DFT results

## ordered Si0.5Sn0.5 (P63mc, No. 186)
HSE results
computed energy gap: 0.75 eV

## K4HgCS (R3m, No. 160), +2% biaxial strain in the (0001) plane
HSE results
computed energy gap: 0.81 eV

## MgReSbBi (I4/mmm, No. 139), at 1 GPa
WC results
computed energy gap: 0.00 eV

## D022 VPd3 (I4/mmm, No. 139), -2.4% biaxial strain in the (001) plane
GGA-PBEsol results
computed energy gap: 0.00 eV

## TiMo6 (Fmmm, No. 69), -2.4% biaxial strain in the (010) plane, other dimensions held
GGA-PBEsol results
computed energy gap: 0.00 eV

## AgCuS (P4/nmm, No. 129), at 12 GPa
GGA-PBE results
computed energy gap: 0.00 eV
measured: AgCuS (room-temperature orthorhombic (beta), Cmc21) at ambient pressure: band gap = 1.25 eV (powder, 300 K, diffuse reflectance)

## ordered GaAs0.75Sb0.25 (R3m, No. 160), -1.6% biaxial strain in the (0001) plane
LDA results
computed energy gap: 0.00 eV
measured: GaAs0.75Sb0.25 (alloy, F-43m): band gap = 1.08 eV (film, 300 K, photoemission)

## TiV4Mo (F-43m, No. 216), +0.8% uniaxial strain along [001]
GGA-PBEsol results
computed energy gap: 0.00 eV

## NbMoN2 (Pmm2, No. 25), on the lattice of WMoN2
LDA results
computed energy gap: 0.00 eV

## ordered HgS0.5Se0.5 (P3m1, No. 156), -2.4% biaxial strain in the (0001) plane
GGA-PBE results
computed energy gap: 0.00 eV

## Mg2PBr (P-6m2)
r²SCAN results
computed energy gap: 1.29 eV

## ZrTaNbN3 (Imm2, No. 44)
GGA-PBE results
computed energy gap: 0.00 eV